With DFT (r2SCAN), we obtain for Ga6Ni4Y (P-6m2) an average volume per atom of 14.5 A^3/atom. Calculations on AgTe3 (Im-3m) with vdW-DF-cx yield an average volume per atom of 27.7 A^3/atom. In the lab, AgTe3 (R3m) shows a volume of 28.44 Å³/atom (diffraction). Calculations on RbCsSe3 (Cmc2_1) with r2SCAN+rVV10 yield an average volume per atom of 35.0 A^3/atom. Calculations on AlGaTe3 (Cc) with r2SCAN+rVV10 yield an average volume per atom of 31.4 A^3/atom. Calculations on ZnCa2N (Cmcm) with DFT (r2SCAN) yield an average volume per atom of 20.4 A^3/atom. With DFT (r2SCAN), we obtain for VAgCl5 (P-1) an average volume per atom of 24.0 A^3/atom. With DFT (r2SCAN), we obtain for Ru4Cu3NaO12 (Im-3) an average volume per atom of 10.1 A^3/atom. Measurements on it find a volume of 10.16 Å³/atom (diffraction). With r2SCAN+U, we obtain for Fe7Ti5O18 (P1) an average volume per atom of 10.5 A^3/atom. With DFT (r2SCAN), we obtain for In2RhNd (Cmcm) an average volume per atom of 22.6 A^3/atom. Calculations on GaZnGd (P6_3/mmc) with DFT (r2SCAN) yield an average volume per atom of 20.4 A^3/atom. With DFT (r2SCAN), we obtain for Ce3As2N2 (R-3m) an average volume per atom of 20.9 A^3/atom. Calculations on HgBi2O5 (Pbca) with DFT (r2SCAN) yield an average volume per atom of 15.3 A^3/atom. Calculations on In3AgSb2Te2 (P-4m2) with DFT (r2SCAN) yield an average volume per atom of 34.7 A^3/atom. With DFT (r2SCAN), we obtain for CoScSi3 (Cmmm) an average volume per atom of 15.1 A^3/atom. Calculations on calcite-type AlBO3 (R-3c) with DFT (r2SCAN) yield an average volume per atom of 7.9 A^3/atom. When it is measured, the volume is 7.91 Å³/atom (diffraction). With DFT (r2SCAN), we obtain for Ru4Ir5 (I4/mmm) an average volume per atom of 13.9 A^3/atom. With DFT (r2SCAN), we obtain for Ti3HfN4 (R-3m) an average volume per atom of 10.0 A^3/atom. Calculations on CoSc2 (I4/mcm) with DFT (r2SCAN) yield an average volume per atom of 18.8 A^3/atom. As measured, it has a volume of 19.04 Å³/atom (diffraction). Calculations on Pb2TeS (R-3m) with DFT (r2SCAN) yield an average volume per atom of 30.5 A^3/atom. With r2SCAN+U, we obtain for Mn3Na2O7 (P-1) an average volume per atom of 11.4 A^3/atom. In the lab, it shows a volume of 11.43 Å³/atom (diffraction). Calculations on CdMg2O3 (P-3m1) with DFT (r2SCAN) yield an average volume per atom of 10.5 A^3/atom. With hybrid DFT (HSE06), we obtain for W3CuY4Sr8O24 (P-1) an average volume per atom of 13.8 A^3/atom. Calculations on IrMn (P-6m2) with DFT (r2SCAN) yield an average volume per atom of 13.9 A^3/atom. Experimentally, IrMn (P4/mmm) has a volume of 13.53 Å³/atom (diffraction). Calculations on AlGd3O6 (Cmc2_1) with DFT (r2SCAN) yield an average volume per atom of 13.6 A^3/atom. Calculations on CaNaCl3 (R-3) with DFT (r2SCAN) yield an average volume per atom of 26.5 A^3/atom. Calculations on zircon-type ScPO4 with DFT (r2SCAN) yield an average volume per atom of 10.5 A^3/atom. In the lab, ScPO4 (I41/amd) shows a volume of 10.43 Å³/atom (diffraction). Calculations on V2WMo (Fm-3m) with DFT (r2SCAN) yield an average volume per atom of 14.3 A^3/atom. With r2SCAN+U, we obtain for TmCrF6 (Fm-3m) an average volume per atom of 16.4 A^3/atom. Calculations on LiSi2O4(OH) (C2/m) with DFT (r2SCAN) yield an average volume per atom of 11.4 A^3/atom. With DFT (r2SCAN), we obtain for AuK3Ge4 (Pmmn) an average volume per atom of 30.3 A^3/atom. Experimentally, it has a volume of 30.13 Å³/atom (diffraction). With DFT (r2SCAN), we obtain for Ir3RuO8 (Immm) an average volume per atom of 10.6 A^3/atom. Calculations on Ni2CoLa8 (C2/m) with DFT (r2SCAN) yield an average volume per atom of 30.9 A^3/atom.